{"compound": "Al₂GaAs₃", "space_group": "No. 119", "method": "GFN1-xTB (tight binding)", "volume [Å^3/atom]": 22.4}
{"compound": "Sr₂PdAu₃Ge₄", "space_group": "No. 72", "system": "ordering with Ibam symmetry, 25% of pairs unlike", "method": "DFT (r2SCAN)", "volume [Å^3/atom]": 21.0}
{"compound": "ordered ScVGe₀.₅Si₀.₅", "space_group": "No. 99", "method": "PET-OMat-S (machine-learned potential)", "volume [Å^3/atom]": 16.9}
{"compound": "Ge", "space_group": "No. 206", "method": "rev-vdW-DF2", "volume [Å^3/atom]": 22.5, "observed": "Ge (Fd-3m): volume = 22.64 Å³/atom (298 K, diffraction)"}
{"compound": "PbNiHfO₄", "space_group": "No. 107", "method": "rVV10", "volume [Å^3/atom]": 13.1}
{"compound": "TiSe₂O₆", "space_group": "No. 14", "system": "(001) biaxial strain, ε = +0.8%", "method": "DFT (PBEsol)", "volume [Å^3/atom]": 14.2, "observed": "unstrained TiSe2O6 (P21/c): volume = 13.75 Å³/atom (diffraction)"}
{"compound": "tetragonal Mn₂Sb", "space_group": "No. 129", "system": "(001) biaxial strain, ε = -1.6%", "method": "DFT (PBE)", "volume [Å^3/atom]": 16.2, "observed": "unstrained Mn2Sb (P4/nmm): volume = 18.17 Å³/atom (diffraction)"}
{"compound": "HfTa₂", "space_group": "No. 227", "method": "SevenNet-l3i5 (machine-learned potential)", "volume [Å^3/atom]": 20.1}